Within vdW-DF-cx, AuPd2Sn [P-6m2] (remark: doubtful: it relaxed to a cell whose proportions differ from the given one's by over 8%) is found to have an electronic DOS in a window of about ±0.2 eV centered on the Fermi energy of 0.362 states/eV per atom and an average v_F of 6.389 10⁵ m/s.
Cu [Fm-3m] ((001) in-plane biaxial strain of +2.25%, no out-of-plane cell relaxation) was studied in DFT (PBEsol), where its electronic DOS in a window of about ±0.2 eV centered on the Fermi energy equals 0.306 states/eV per atom, its average v_F equals 10.74 10⁵ m/s, its orientationally averaged unscreened plasma frequency equals 8.905 eV, its Drude ħω_p (ab-plane component) equals 8.914 eV, its free-carrier plasma energy in the c direction equals 8.885 eV and its ρ_0λ averaged over transport directions equals 6.721 10⁻¹⁶ Ω m². Measurements on unstrained Cu (Fm-3m) find a plasma energy of 9.04 eV (unscreened Drude value), a plasma energy of 8.4 eV (300 K, infrared Drude fit) and a plasma energy of 9.3 eV (bulk, Drude parameter).
Within r2SCAN meta-GGA, anti-NiAs-type NbN is found to have an electronic DOS in a window of about ±0.2 eV centered on the Fermi energy of 0.174 states/eV per atom, an average v_F of 4.574 10⁵ m/s, an orientationally averaged unscreened plasma frequency of 3.104 eV, a Drude ħω_p (ab-plane component) of 2.915 eV, a free-carrier plasma energy in the c direction of 3.451 eV and a ρ_0λ averaged over transport directions of 25.03 10⁻¹⁶ Ω m². In the lab, NbN (Fm-3m) shows a plasma energy of 8.89 eV (film, Drude-Lorentz fit to a published dielectric function), a plasma energy of 9.15 eV (film, Drude-Lorentz fit to a published dielectric function) and a plasma energy of 10.6 eV (film, ellipsometry).
B2 RuAl [Pm-3m] (at 12 GPa) was studied in WC+SOC, where its electronic DOS in a window of about ±0.2 eV centered on the Fermi energy equals 0.712 states/eV per atom and its average v_F equals 5.966 10⁵ m/s.
AlB2-type ZrB2 (under uniaxial strain of -0.8% in the [11-20] direction) was studied in DFT (PBEsol), where its electronic DOS in a window of about ±0.2 eV centered on the Fermi energy equals 0.095 states/eV per atom, its orientationally averaged unscreened plasma frequency equals 4.434 eV, its ρ_0λ averaged over transport directions equals 23.17 10⁻¹⁶ Ω m², its total energy per atom referenced to zero strain equals 1.132 meV atom⁻¹ and its applied uniaxial stress (σ > 0 for tension) equals -4.517 GPa.
Ag [Fm-3m] (+4.5% shear strain between [110] and [001]) was studied in SCC-DFTB (tight binding), where its electronic DOS in a window of about ±0.2 eV centered on the Fermi energy equals 0.334 states/eV per atom, its average v_F equals 11.71 10⁵ m/s, its total energy per atom referenced to zero strain equals 1.077 meV atom⁻¹ and its stress in shear equals 0.852 GPa.
hexagonal close-packed Ru was studied in DFT-LDA, where its electronic DOS in a window of about ±0.2 eV centered on the Fermi energy equals 0.771 states/eV per atom and its average v_F equals 6.747 10⁵ m/s.
Within r2SCAN meta-GGA, Al3Ru2 [I4/mmm] (remark: doubtful) is found to have an electronic DOS in a window of about ±0.2 eV centered on the Fermi energy of 0.237 states/eV per atom.
TiO [P-6m2] was studied in r2SCAN+rVV10 (remark: doubtful), where its electronic DOS in a window of about ±0.2 eV centered on the Fermi energy equals 0.023 states/eV per atom.
Within r2SCAN+SOC, MoVN2 [P-6m2] is found to have an electronic DOS in a window of about ±0.2 eV centered on the Fermi energy of 0.529 states/eV per atom.
A15 Cr3Ge was studied in DFT (PBEsol), where its electronic DOS in a window of about ±0.2 eV centered on the Fermi energy equals 0.747 states/eV per atom, its polycrystalline shear modulus in the Voigt-Reuss-Hill approximation equals 145.8 GPa, its E_VRH equals 367.2 GPa, its C11 equals 477.7 GPa, its C12 equals 143.4 GPa and its C44 equals 133.0 GPa.
Within optB86b-vdW, AuScGe [P63mc] (remark: doubtful) is found to have an electronic DOS in a window of about ±0.2 eV centered on the Fermi energy of 0.175 states/eV per atom.